First-principles data

[DFT-PBE] Ga3AlN4 [Pm], -2.25% biaxial strain in the (001) plane: lattice constant a = 5.077 Å, lattice constant b = 3.123 Å, lattice constant c = 5.610 Å, density = 5.454 g/cm³, mean distance to the nearest neighbour = 1.915 Å, shortest distance from Al to its first shell of neighbours = 1.884 Å
[DFT-PBE] ZrHfO4 [I-4m2], in the unit cell of ZrTiO4: static dielectric constant = 12.9 [measured: Hf0.5Zr0.5O2 (alloy, mixed orthorhombic/tetragonal): static permittivity = 36 (298 K, 10 nm ALD film, oxygen-rich (10 s ozone dose), 1 kHz, zero bias, small-signal capacitance)]
[HSE06@PBE] MgZn2O3 [P3m1]: computed band gap = 3.00 eV [measured: MgZn2O3 (alloy, P63mc): band gap = 3.99 eV (film, optical transmission)]
[HSE06@PBE] zinc blende indium(III) phosphide [F-43m], -2% (001) biaxial strain: computed band gap = 1.10 eV [measured: unstrained InP (sphalerite, F-43m): band gap = 1.35 eV (at Γ)]
[DFT-PBE] Mg2SSe [P3m1], at p = 2 GPa: computed band gap = 2.92 eV
[PBE+D3(BJ)] TiReS2Se2 [P-6m2]: lattice constant a = 3.309 Å, lattice constant c = 11.72 Å, density = 6.816 g/cm³, mean distance to the nearest neighbour = 2.473 Å, shortest distance from Re to its first shell of neighbours = 2.518 Å, longest distance from Re to its first shell of neighbours = 2.518 Å
[RPBE] SnSi3 [R3m], uniaxially strained by -3% along [0001] (remark: without LO-TO splitting): highest zone-center phonon frequency = 477 cm⁻¹
[DFT-PBEsol] A15 V3Ga [Pm-3n]: volume = 13.2 Å³ per atom